1. monoclinic Pb7S6Se [C2/m, monoclinic], (110) face, 8.3 Å thick layer: PBEsol computed bandgap energy 1.13 eV
2. orthorhombic GaIn2P3 [Imm2, orthorhombic], (010) face, 6.1 Å thick layer: LDA EA 4.74 eV
3. strontium sulphide, (001) film, ~9 Å thick, outermost Sr replaced by Ca: r2SCAN ionization energy 5.26 eV
4. Zr2Hf4Se7S5, sheet: HSE03 computed bandgap energy 1.20 eV
5. NbSe2 [P63/mmc]: PET-OMAD-S (machine-learned potential) (remark: doubtful: it includes the strain energy of another functional's geometry) ΔHf -0.88 eV/atom
6. chalcopyrite cadmium germanium arsenide, (110) face, 4.2 Å thick layer: revTPSS EA 4.33 eV
7. trigonal ordered HfSe0.75Te1.25 [P3m1, trigonal], P substitutional on Se (site 3 of 3), 11.1% P doping: PBE+D3(BJ) density of electronic states g(E) within roughly 0.4 eV on either side of the Fermi level 0.244 states/eV per atom
8. CoGa2O4 [I41/amd], Sb substituting for Co, 1 in 4: PBE substitution energy E_sub 1.66 eV
9. rhombohedral ordered LiScTe1.5Se0.5 [R3m, rhombohedral]: PBEsol effective mass of electrons 1.61 m0
10. MgIn2S4 [Fd-3m]: PBEsol computed bandgap energy 1.74 eV
11. monoclinic ordered Ba0.5Sr0.5AlAs [Pm, monoclinic]: PBEsol cell parameter a 5.355 Å, b-axis length 4.199 Å, c 7.204 Å
12. MgCd3Zn4Se8 [P3m1]: revPBE+D3(BJ) (remark: doubtful: it includes the strain energy of another functional's geometry) ΔHf -0.61 eV/atom
13. rhombohedral Al2NP [R3m, rhombohedral], neutral N vacancy, 28-atom host supercell, chemical potentials taken from the elemental phases: PBEsol defect formation enthalpy ΔHf 3.52 eV
14. tetragonal Cd4YSbS2O2 [P4/mmm, tetragonal]: MACE-MPA-0 (machine-learned potential) B0 58 GPa
15. orthorhombic Si3C [Imm2, orthorhombic]: WC density of electronic states g(E) within roughly 0.4 eV on either side of the Fermi level 0.140 states/eV per atom
16. orthorhombic NiCoGe2 [Pmn2_1, orthorhombic]: RPBE computed bandgap energy 0.00 eV
17. monoclinic ordered GaTe0.25Se0.5S0.25 [P2/m, monoclinic], sheet, 2 monolayers: PBE0@PBE computed minimum vertical band gap 2.784 eV
18. rhombohedral Ga2InScO6 [R3, rhombohedral]: PBE (remark: doubtful) orientationally averaged effective hole mass (harmonic average) 2.027 m0
19. rhombohedral antimony(III) selenide [R-3m, rhombohedral], sheet, 1-layer: PBE+D3(BJ) cleavage energy 0.42 J m⁻²
20. Ru [Fm-3m], (001) surface, 13.2 Å film: LDA (remark: doubtful: it includes the strain energy of another functional's geometry) surface formation energy 3.70 J m⁻²
21. rhombohedral yttrium orthoaluminate [R-3c, rhombohedral]: LDA (remark: doubtful: it includes the strain energy of another functional's geometry) ΔHf -3.84 eV/atom; vs experimental value: YAlO3 (perovskite, Pnma): formation enthalpy = -1813.4 kJ/mol (298 K)
22. tetragonal MoTiN [I4_1md, tetragonal], (110) face, 4.4 Å thick layer: r2SCAN ⟨dNN⟩ 1.960 Å, vertical distance between the film's topmost and bottommost nuclei 2.973 Å, min. internuclear distance 1.878 Å
23. alpha-cristobalite silicon dioxide, (001) face, 5.3 Å thick layer: PBEsol (remark: doubtful: it includes the strain energy of another functional's geometry) surface formation energy 2.06 J m⁻²; vs experimental value: SiO2 (phase not stated): mean surface energy = 0.307 J/m² (silica)
24. orthorhombic gallium niobate [Cmmm, orthorhombic], (010) face, 10.0 Å thick layer: PBEsol surface formation energy 0.36 J m⁻²
25. tetragonal Ta2Se [P4/nmm, tetragonal]: RPBE (remark: doubtful: it includes the strain energy of another functional's geometry) ΔHf -0.33 eV/atom
26. tetragonal AlGaAu [P4mm, tetragonal]: PBEsol B0 95 GPa
27. baddeleyite-type TiO2 [P21/c], (001) surface, 7.5 Å film: HSE06+D3(BJ)-ATM computed bandgap energy 4.44 eV; vs experimental value: bulk TiO2 (phase not stated): band gap = 3.05 eV (at T above 800 K)
28. WZ indium(III) phosphide, (10-10) face, 3.6 Å thick layer: HSE06@PBE computed bandgap energy 2.33 eV; vs experimental value: InP (P63mc): band gap = 1.42 eV (nanostructure, 300 K, photoluminescence)
29. trigonal ordered AlSe0.625S0.375 [P3m1, trigonal], neutral Al vacancy (site 3 of 8), 48-atom host supercell, chemical potentials taken from the elemental phases: PET-OMat-S+D3(BJ) (machine-learned potential) defect formation enthalpy ΔHf 2.50 eV
30. tetragonal SRO [I4/mcm, tetragonal]: rVV10 density of electronic states g(E) within roughly 0.4 eV on either side of the Fermi level 0.477 states/eV per atom, spin polarization near the Fermi level -28.73 %, highest spin moment of any atom 1.285 Bohr magnetons; vs experimental value: SrRuO3 (perovskite, Pnma): ordered moment = 1.4 μB (for Ru, neutron diffraction)
31. cubic CdNa2Si [F-43m, cubic], (110) face, 4.9 Å thick layer: r2SCAN surface formation energy 0.32 J m⁻²
32. Cu2HgSiSe4 [I-4], Ge substituting for Si, 1 in 4: PBE substitution energy E_sub 0.28 eV